Computed values

- Ti₃Ni₂Pt₂Bi₄ (C2): PBEsol formation energy -0.39 eV/atom
- chalcopyrite ZnSnSb₂: GAM formation energy -0.02 eV/atom
- TaNb5Co7 (R3m): HSE06 formation energy 0.22 eV/atom
- Hf₃Zr₃CoAl₂ (P-62m): WC (remark: doubtful: it includes the strain energy of another functional's geometry) formation energy -0.32 eV/atom
- SrAs3 (C2/m): OFR2 (remark: doubtful: it includes the strain energy of another functional's geometry) formation energy -0.67 eV/atom
- CsAg₃Se₂ (C2/m): revTPSS (remark: doubtful: it includes the strain energy of another functional's geometry) formation energy -0.40 eV/atom
- PtCu₂Al (I-4m2): HSE06 (remark: doubtful: it includes the strain energy of another functional's geometry) formation energy -0.56 eV/atom
- W3P2N (R32): PET-MAD-S 1.6 (machine-learned potential) formation energy -0.11 eV/atom
- HP2-SiS₂: PBEsol formation energy -0.67 eV/atom [experimental value: SiS2 (Ibam): formation enthalpy -250 kJ/mol (298 K, thermochemical tables)]
- CdHg₃Se₄ (I-42m): PBEsol formation energy -0.29 eV/atom
- CdSnAsP (I2₁2₁2₁): PBEsol formation energy -0.07 eV/atom
- Ni₅Ru₃Si₁₂ (C222): MACE-MPA-0 (machine-learned potential) formation energy -0.33 eV/atom
- CdSn₂O₂Br₂ (C2/m), nanosheet, 1 layer: rVV10 formation energy -1.22 eV/atom
- NiNbO₄ (C2/m): HSE06 (remark: doubtful: it includes the strain energy of another functional's geometry) formation energy -1.89 eV/atom
- Co₂NiPd₂Pt₅Cu₆ (P1): PBEsol formation energy -0.01 eV/atom
- TiMoSe₄ (Cm): r²SCAN+D3(BJ)-ATM formation energy -0.89 eV/atom
- Fe₂InGa₃Se₈ (C2): PBEsol formation energy -0.38 eV/atom
- Ba₃Mg₂In₇ (R-3m): HSE06 (remark: doubtful: it includes the strain energy of another functional's geometry) formation energy -0.43 eV/atom
- PtCuAg₄ (C2/m): PET-OMAD-S (machine-learned potential) formation energy 0.05 eV/atom
- Pd₃PtO₂Cl₄ (C2/m): MACE-MPA-0 (machine-learned potential) formation energy -0.51 eV/atom
- GaAlSb2 (I-42d): r2SCAN formation energy -0.25 eV/atom
- LaTi₂Ga₄ (I4/mmm): LDA (remark: doubtful: it includes the strain energy of another functional's geometry) formation energy -0.52 eV/atom
- Ta₃TiP₄ (C2): PET-OMat-S (machine-learned potential) formation energy -0.97 eV/atom
- Ag₂AuVS₄ (I-42m): HSE06 (remark: doubtful: it includes the strain energy of another functional's geometry) formation energy -0.36 eV/atom
- CsRbScAgF₆ (R3): PBEsol formation energy -2.94 eV/atom
- Ta₃Mo₃C₄N₂ (P2): r²SCAN+SOC formation energy -0.57 eV/atom
- Cs₂Rh₂Se₃S (Cm): r²SCAN+SOC (remark: doubtful: it includes the strain energy of another functional's geometry) formation energy -0.83 eV/atom
- Bi₂S₂Se (R-3m): r²SCAN+D3(BJ) formation energy -0.45 eV/atom
- V₇Rh (I4/mmm): SevenNet-0 (machine-learned potential) formation energy -0.16 eV/atom
- K2CdCl4 (C2/m): LDA (remark: doubtful: it includes the strain energy of another functional's geometry) formation energy -1.73 eV/atom
- Na₃Ba₃Sb₂Bi (P-62m): r2SCAN formation energy -1.04 eV/atom
- TaNbW₄ (P-3m1): r²SCAN+D3(BJ) formation energy -0.07 eV/atom